Calculated properties

Within PBEsol, Rb2GeSeTe (#11) is found to have a volume of 38.3 Å³ per atom.
NbV3Ni8 (#71) (biaxial ε∥ = +0.5%, (001) plane) was studied in HSE06, where its density of states within about 0.4 eV of the Fermi level equals 0.366 states/eV per atom, its energy relative to the unstrained cell equals 0.846 meV/atom and its mean in-plane stress, positive in tension equals 2.254 GPa.
Within r2SCAN, Be4Te3O (#215) is found to have an energy of mixing from BeTe and BeO in the F-43m structure of 436.5 meV/atom.
Within r2SCAN, CoPtF6 (R-3) (-1.6% biaxial strain in the (10-10) plane) is found to have a volume of 12.1 Å³ per atom. Measurements on unstrained CoPtF6 (R-3) find a volume of 12.46 Å³/atom (diffraction).